[DFT (PBEsol)] Bi2GeO5 in Cmc2_1, no. 36, (001)-plane biaxial strain: +3%: volume per atom = 15.1 Å³/atom [observed: unstrained Bi2GeO5 (Cmc21): volume 14.46 Å³/atom (diffraction)]
[DFT (r2SCAN)] vanadium monoselenide (VSe) in P6_3/mmc, no. 194, (0001)-plane biaxial strain: -1.6% (remark: not the ground state): volume per atom = 18.9 Å³/atom [observed: unstrained VSe (P63/mmc): volume 16.59 Å³/atom (diffraction)]
[DFT (PBEsol)] Ca2MgTe2S in Immm, no. 71: volume per atom = 26.8 Å³/atom
[hybrid DFT (HSE06)] TlAsTe2 in R3m, no. 160: softest optical mode frequency at q = 0 (negative if unstable) = 38.20 cm^-1
[DFT (PBEsol)] AuPd2Sn in P3m1: softest optical mode frequency at q = 0 (negative if unstable) = 48.53 cm^-1
[hybrid DFT (HSE06)] Pd3Cu in P63/mmc (remark: without LO-TO splitting): highest phonon wavenumber at q = 0 (without LO–TO splitting) = 230 cm^-1
[DFT (r2SCAN)] Cd4MgS4Se in R3m, no. 160, (11-20)-plane biaxial strain: +1.6% (remark: doubtful): static relative permittivity = 8.9
[PET-OMat-S (machine-learned potential)] monoclinic copper germanium sulfide in Cc, no. 9, (001)-plane biaxial strain: -1.5%: E_strain = 3.861 meV atom⁻¹, average in-plane normal stress (+ tensile, − compressive) = -2.228 GPa